Computed values

When Si8C5Ge3 in Pm (at 20 GPa) is calculated with SevenNet-l3i5 (machine-learned potential), the volume is 12.2 Å³/atom.
We ran AM05 on coloradoite (mercury(II) telluride) and found that its polycrystalline longitudinal sound velocity is 2.736 km s⁻¹, its transverse sound velocity vt of the polycrystalline aggregate is 1.365 km s⁻¹ and its Debye temperature from elastic constants is 139.4 K. In experiments on HgTe (F-43m), the longitudinal speed of sound is 2.76 km/s (298 K) and the Debye temperature is 141 K (from elastic constants, from ultrasonic elastic constants).
We ran PBEsol on B₂NSb in P3m1, #156 and found that its formation energy is 0.71 eV per atom.
We ran PBE on KLiTa₂O₆ in Pmm2, #25 (uniaxial strain ε = -1.6% along [010]) and found that its volume is 12.9 Å³/atom.
We ran PBE on Al₃AsSb₂ in P3m1, #156 (remark: doubtful: it includes the strain energy of another functional's geometry) and found that its formation energy is -0.25 eV per atom.
When Ir₃Pt in Imm2, #44 is calculated with revTPSS, the near-Fermi-level density of states (DOS, window half-width ≈ 0.2 eV) is 1.406 states/eV per atom and the mean Fermi speed is 3.506 10⁵ m/s.
When Bi₂ScAlO₆ in P-6m2, #187 is calculated with RPBE, the calculated band gap Eg is 1.33 eV.
We ran PBE on orthorhombic tridymite (silicon(IV) oxide) in C222₁, #20 and found that its electron band mass is 0.55 m_0. Measurements on SiO2 (amorphous) find an electron mass of 0.5 m_e (film, tunnelling effective mass, thermally grown thin oxide, Fowler-Nordheim tunnelling).
We ran PBE on Al4AsPSb2 in Pm (remark: doubtful) and found that its static dielectric constant is 12.7.
When Re₂S₃Se in P3m1, #156 is calculated with PBE+D3(BJ), the near-Fermi-level density of states (DOS, window half-width ≈ 0.2 eV) is 0.776 states/eV per atom.
When SbBN2 in P-3m1 is calculated with HSE06, the calculated minimum direct band gap is 2.965 eV.
When tetragonal yttrium dicarbide in I4/mmm, #139 (+3% biaxial strain parallel to (100)) is calculated with revPBE, the calculated band gap Eg is 0.00 eV. As measured, unstrained YC2 (I4/mmm) has a band gap of 0 eV (a metal, no gap).
We ran SevenNet-l3i5 (machine-learned potential) on Nb₂VCN₂ in I4mm, #107 and found that its c44 is 68.54 GPa, its Poisson's ratio (Hill) is 0.308, its polycrystalline longitudinal sound velocity is 7.571 km s⁻¹, its transverse sound velocity vt of the polycrystalline aggregate is 3.989 km s⁻¹ and its Debye temperature from elastic constants is 605.7 K.
When WTi₂ReS₈ in P-6m2, #187 (+0.8% biaxial strain parallel to (0001)) is calculated with PBE, the magnetic moment per atom is 0.03 Bohr magnetons per atom.
We ran r2SCAN on Ge3HfTi2O9 in P4mm and found that its electron band mass is 0.42 m_0.
We ran SCAN on TiSi₂O₆ in C222, #21 and found that its calculated band gap Eg is 4.79 eV.